Compound; Space group; Case; measured; Theory; Remark; Result
ordered Mg0.375Cd0.375Zn0.25O; #25; biaxially strained by -1.5% in the (001) plane; -; DFT-PBE; -; calculated lowest direct bandgap 0.952 eV
ordered Mg0.5Zn0.5O; #160; -; -; SevenNet-l3i5 (machine-learned potential); without LO-TO splitting; highest-frequency Γ mode without LO–TO splitting 526 cm-1
AuAlCr4S8; #216; ferromagnetic configuration; -; DFT-PBE; -; formation energy from the elements -0.70 eV per atom
Ga6AlP3As4; #160; biaxially strained by +1% in the (0001) plane; -; DFT-PBEsol; -; out-of-plane strain normal to (0001) -0.458 %
TiNiAl2; I4/mmm; -; -; MACE-MPA-0 (machine-learned potential); -; V/N 13.8 A^3/atom
Pt3NiGe2Si2; #6; -; -; DFT-PBE; -; V/N 15.5 A^3/atom
Pb3ZrTi2O9; #164; -; -; MACE-MPA-0 (machine-learned potential); -; minimum optical phonon frequency ω_min at the Γ point (imaginary modes negative) -127.8 cm-1
MgGeNP; P3m1; -; -; DFT-r2SCAN; -; formation energy from the elements -0.49 eV per atom
Cu3V2Sb4; #194; uniaxially strained by -0.75% along [1-100]; -; DFT-r2SCAN; -; "length of lattice vector a 8.477 angstrom; c 5.266 angstrom; ρ_calc 7.861 g/cm^3; mean nearest-neighbour distance 2.620 angstrom; smallest first-neighbour distance of copper 2.633 angstrom; maximum distance from Cu to its first-shell neighbors 2.863 angstrom"
BiNbC2; #186; -; -; PBE+D3(BJ); -; near-Fermi-level density of states (DOS, window half-width ≈ 0.2 eV) 0.189 states/eV per atom
MgAg3; #194; -; MgAg3 (Pm-3m): volume = 17.34 Å³/atom (diffraction); DFT-PBE; -; V/N 18.0 A^3/atom
Te2SeO9; P-3m1; at 8 GPa; -; DFT-PBE; -; relative volume variation -6.021 %
PbSnSeTe; #123; uniaxially strained by +1% along [110]; -; DFT (LDA); -; calculated band gap 0.00 eV
Nb2VCN2; I4mm; -; -; DFT (LDA); -; "near-Fermi-level density of states (DOS, window half-width ≈ 0.2 eV) 0.749 states/eV per atom; largest atomic spin magnetic moment 0.000 μ_B"
LaLuAl2O6; #125; -; -; HSE06@PBE; -; calculated band gap 5.26 eV
NaInO2; #166; biaxially strained by +1.6% in the (0001) plane; unstrained NaInO2 (rhombohedral delafossite, R-3m): a = 3.235 Å (hexagonal setting); DFT-PBE; -; "length of lattice vector a 3.338 angstrom; c 16.46 angstrom; ρ_calc 5.325 g/cm^3; mean nearest-neighbour distance 2.312 angstrom; smallest first-neighbour distance of oxygen 2.252 angstrom; maximum distance from O to its first-shell neighbors 2.491 angstrom"
LaYTi2O6; #123; -; -; DFT-r2SCAN; -; formation energy from the elements -3.41 eV per atom
ordered SnGe0.5Si1.5N4; #6; biaxially strained by -1% in the (001) plane; -; DFT-PBEsol; -; V/N 12.5 A^3/atom
CSiO4; #5; -; -; DFT-PBE; -; mean C-site bond distance (CN = 4) 1.395 angstrom
ordered NiGe0.5Si0.5; #31; biaxially strained by +1.5% in the (001) plane; -; DFT-PBE; -; "maximum distance from Ge to its first-shell neighbors 2.828 angstrom; out-of-plane strain normal to (001) -1.715 %"
Ba2ZrPbO6; #225; -; -; DFT-PBEsol; doubtful; direction-averaged hole mass m_h (harmonic mean) 1.273 m0
Ba2ZrTiO6; Fm-3m; -; -; SevenNet-l3i5 (machine-learned potential); -; "polycrystalline longitudinal sound velocity 6.829 km/s; polycrystalline transverse sound velocity 3.913 km/s; elastic Debye temperature θ_D 534.4 K"
InYN2; #160; -; -; TPSS; -; V/N 17.2 A^3/atom
NbWS4; -; ultrathin sheet, +0.8% in-plane biaxial strain; -; DFT-PBE; -; "near-Fermi-level density of states (DOS, window half-width ≈ 0.2 eV) 0.435 states/eV per atom; elastic strain energy 1.454 meV/atom; mean normal membrane stress (tension positive) 1.209 N/m"